First-principles data

PbCdF6 in R-3, +3% biaxial strain parallel to (0001) by PET-MAD-S 1.6 (machine-learned potential) (remark: without LO-TO splitting) -> highest zone-center phonon 551 cm⁻¹
LiCa4P3N6 in Im-3m by r2SCAN -> calculated band gap 0.0 eV
Ti3Ir2CoAl3 in P-62m by MACE-MPA-0 (machine-learned potential) -> formation energy -0.8 eV per atom
wurtzite beryllium sulfide, at p = 16 GPa by mBEEF -> volume 13 Å³ per atom
double perovskite strontium aluminum niobate, -1% biaxial strain parallel to (001) by PBEsol (remark: without LO-TO splitting) -> highest zone-center phonon 856 cm⁻¹
Cu4YMg in F-43m by r2SCAN -> electron-phonon coupling constant λ 0.255, electrons' mean free path at 300 K 10.38 nm
ordered NbNiSi0.25Ge0.75 in I4mm, uniaxial [110] strain of +0.75% by SevenNet-0 (machine-learned potential) (remark: without LO-TO splitting) -> highest zone-center phonon 365 cm⁻¹
AgNaBeSiSe4 in I-4 by HSE06 -> calculated band gap 2.6 eV
SnCaO2S in P4mm by RPA@r²SCAN -> formation energy -2.1 eV per atom
ordered Ge0.5SiSn0.5PbC2 in P1, uniaxial [001] strain of +0.5% by PBEsol -> lowest optical phonon at the zone centre (negative if imaginary) 84.35 cm⁻¹
ZnAlAsS in R3m, +3% biaxial strain in the (10-10) plane by r2SCAN -> lattice constant c 19.64 Å, density 3.740 g/cm³, mean distance to the nearest neighbour 2.384 Å, shortest distance from Al to its first shell of neighbours 2.347 Å, longest distance from Al to its first shell of neighbours 2.446 Å, strain normal to the (10-10) plane -1.961 %
NiPt2Hf in P4/mmm by GAM -> calculated band gap 0.0 eV
barium disulfide (BaS2) in Immm by PBEsol -> lowest optical phonon at the zone centre (negative if imaginary) 95.93 cm⁻¹
PbSi3 in C2/m by r2SCAN -> lowest optical phonon at the zone centre (negative if imaginary) 37.18 cm⁻¹
MgO2 in Pa-3, +3% uniaxial strain along [001], other dimensions held by PBEsol -> lowest optical phonon at the zone centre (negative if imaginary) 211.1 cm⁻¹
Pt2CuAu in I4/mmm, on the lattice of Pt2CuZn by PBEsol -> density of states within about 0.2 eV of the Fermi level 1.020 states/eV per atom, mean Fermi velocity 3.450 10⁵ m/s, Drude plasma energy (mean over directions) 6.304 eV, Drude plasma energy (in the basal plane) 6.114 eV, Drude plasma energy (along c) 6.668 eV, resistivity times mean free path, ρλ (mean over directions) 7.162 10⁻¹⁶ Ω m²
Zn2BeTe3 in P3m1, at p = 1 GPa by HSEsol -> calculated smallest direct gap 2.824 eV
TaLaBa2O6 in C2/m, -1% biaxial strain parallel to (001) by vdW-DF2 -> energy relative to the unstrained cell 1.953 meV/atom, mean in-plane stress, positive in tension -1.816 GPa
Sn2MoHfS8 in C2/m by r2SCAN -> formation energy -0.8 eV per atom
Cd6S4TeSe in Cm by r2SCAN -> volume 27 Å³ per atom
Ca2PF in Pmmn, +3% biaxial strain in the (001) plane, other dimensions held by PBEsol+D3 -> lowest optical phonon at the zone centre (negative if imaginary) 86.74 cm⁻¹
InAgCl4 in I-4, at p = 3 GPa by PET-MAD-S 1.6 (machine-learned potential) (remark: without LO-TO splitting) -> highest zone-center phonon 330 cm⁻¹
distrontium cuprate (Sr2CuO3) in Immm, uniaxial [001] strain of -2% by HISS -> volume 14 Å³ per atom; vs expt.: unstrained Sr2CuO3 (Immm): volume 14.54 Å³/atom (diffraction)
Ir2TaMg in Pmmm by PBEsol -> Poisson's ratio (Hill average) 0.294, longitudinal speed of sound in a polycrystal 4.601 km/s, transverse speed of sound in a polycrystal 2.487 km/s, elastic Debye temperature 332.8 K